Calculated properties

BaPd2Sb2 (space group P4/mmm) by r2SCAN+rVV10 => atomic volume 25 A^3/atom
Cs$_2$PbCl$_4$ (space group I4/mmm) by HSEsol => atomic volume 38 A^3/atom
BiTaO$_3$Se (space group P2$_1$/m) by r2SCAN => atomic volume 19 A^3/atom
Li$_2$WO$_4$ (space group I4/mmm) by HSE06 => atomic volume 11 A^3/atom; vs expt.: Li2WO4 (C2/c): volume 10.36 Å³/atom (diffraction)
Fr$_2$CsTe$_2$ (space group R$\bar{3}$m) by r2SCAN+rVV10 => atomic volume 52 A^3/atom
CsNO$_2$ (space group Cm) by r2SCAN+rVV10 => atomic volume 22 A^3/atom
A15 Ti$_3$Ir (space group Pm$\bar{3}$n) by PBEsol => atomic volume 15 A^3/atom; vs expt.: volume 15.71 Å³/atom (diffraction)
LiNi2FeO4 (space group I4/mmm) by r2SCAN+rVV10 => atomic volume 9 A^3/atom
NaAg$_3$Te$_2$ (space group P321) by r2SCAN+rVV10 => atomic volume 27 A^3/atom
Ti$_2$O (space group Pnnm) by r2SCAN => atomic volume 12 A^3/atom
TiNBr (space group Pca2$_1$) by HSE06+D3 => atomic volume 22 A^3/atom; vs expt.: TiNBr (Pmmn): volume 18.26 Å³/atom (diffraction)
RbCuFeF$_7$ (space group C2) by r2SCAN+U => atomic volume 14 A^3/atom
Li$_2$BeZnSb$_2$ (space group I$\bar{4}$2d) by r2SCAN => atomic volume 19 A^3/atom
CsNaS (space group P4/nmm) by HSEsol => atomic volume 29 A^3/atom; vs expt.: volume 30.43 Å³/atom (diffraction)
BeCrF$_4$ (space group C2/c) by r2SCANh => atomic volume 14 A^3/atom
inverse Heusler Mn2CoGa (space group F-43m) by PBE => atomic volume 12 A^3/atom